Computed values

rock-salt ZrN (Fm-3m) was studied in SCAN, where its computed band gap E_g equals 0.00 eV. As measured, ZrN (Fm-3m) has a band gap of 0 eV (NaCl type, a metal, no gap).
ordered Mg0.5Zn0.5O (#187) was studied in HSE06@PBE, where its computed band gap E_g equals 3.02 eV. Measurements on Mg0.5Zn0.5O (alloy, P63mc) find a band gap of 4.5 eV (film).